1. Rb2ZnGeSe4 in I-42m: BEEF-vdW formation energy -0.8 eV atom⁻¹
2. LaMn2Si2 in I4/mmm, No. 139: DFT (PBEsol) electronic DOS in a window of about ±0.2 eV centered on the Fermi energy 0.597 states/eV per atom, spin polarization near the Fermi level -2.99 %, max. atomic spin moment ms 1.783 μ_B [experimental value: ordered moment 2.74 μB (for Mn, 4.2 K, neutron powder diffraction)]
3. BaSrCa3Te5 in Cm, No. 8: DFT (PBEsol) static dielectric constant ε0 13
4. Rb2AcYS4 in P2/m, No. 10: DD-RSH-CAM calculated bandgap energy 4.3 eV
5. CaLuZn in I4mm, No. 107, in the CaLaZn lattice: DFT (r2SCAN) electronic DOS in a window of about ±0.2 eV centered on the Fermi energy 0.768 states/eV per atom, average Fermi velocity 3.924 10⁵ m/s, direction-averaged ωp 3.553 eV, in-plane Drude plasma frequency 3.512 eV, intraband plasma energy for polarisation parallel to the c axis 3.634 eV, direction-averaged ρλ 18.35 10⁻¹⁶ Ω m²
6. Rh2CuAl3 in Cmmm, No. 65: HISS cell volume per atom 13 Å^3/atom
7. FeCoNi2 in P4/mmm, No. 123, (001)-plane biaxial strain: -2%: DFT (r2SCAN) (remark: without LO-TO splitting) ω_max(Γ) 310 cm-1
8. Ga3BP4 in Pmm2, No. 25: PET-MAD-S 1.6 (machine-learned potential) formation energy -0.4 eV atom⁻¹
9. Cu2ZnSnS2Te2 in Fmm2, No. 42, external pressure of 8 GPa: hybrid DFT (HSE06) calculated minimum vertical band gap 0.661 eV
10. TeAsI in P6_3mc, No. 186: DD-r2SCANH calculated bandgap energy 1.5 eV
11. Rb2Na2MgZn3P4 in Fmm2: DFT (r2SCAN) (remark: doubtful) static dielectric constant ε0 14
12. Zr2NbTaN4 in Pmm2, No. 25: PBEsol+DMFT maximum long-time d-shell magnetic moment in the paramagnetic phase 0.125 μ_B, instantaneous d-shell moment (maximum over sites) 1.589 μ_B, quasiparticle mass renormalization 1.034
13. ScInGaN3 in P3m1: SCAN0 calculated minimum vertical band gap 3.852 eV
14. SrMg2As2O8 in R-3, No. 148: r2SCAN+D3(BJ) average ε∞ 3.043, n_avg (long-wavelength limit, mean over directions) 1.744, linear birefringence (e-ray index minus o-ray index) -0.015
15. Au3Ag2 in Immm, No. 71: DFT (PBEsol) cell volume per atom 17 Å^3/atom
16. B2PSb in Pmc2_1, No. 26: hybrid DFT (HSE06) calculated minimum vertical band gap 1.133 eV
17. chalcopyrite ZnGeSb2 in I-42d, No. 122: DFT (LDA) bulk modulus 55 GPa
18. RbNaTeCl6 in P312, -2.4% uniaxial strain along [1-100]: DFT (r2SCAN) mean strain normal to the load axis 1.027 %
19. CaTiF6 in C2/m: hybrid DFT (HSE06) calculated minimum vertical band gap 7.133 eV
20. Sr2ThLi2Te5 in C2/m: DFT (r2SCAN) ρ_calc 5.364 g/cm^3, mean nearest-neighbour (NN) spacing 2.987 Å, lattice parameter a 15.04 Å, lattice constant b 4.503 Å, length of lattice vector c 11.26 Å, lattice angle β of the conventional cell 120.7 degrees
21. AgCuSb2S4 in I-42m, No. 121: DFT (PBEsol) formation energy -0.1 eV atom⁻¹
22. MoSi2-type Au2Al in I4/mmm: DFT (LDA) (remark: without LO-TO splitting) ω_max(Γ) 201 cm-1
23. Ag3CuAl2 in Pm, No. 6: optB88-vdW electronic DOS in a window of about ±0.2 eV centered on the Fermi energy 0.248 states/eV per atom
24. CoPd5GeSi2 in Amm2, No. 38: AM05 electronic DOS in a window of about ±0.2 eV centered on the Fermi energy 0.459 states/eV per atom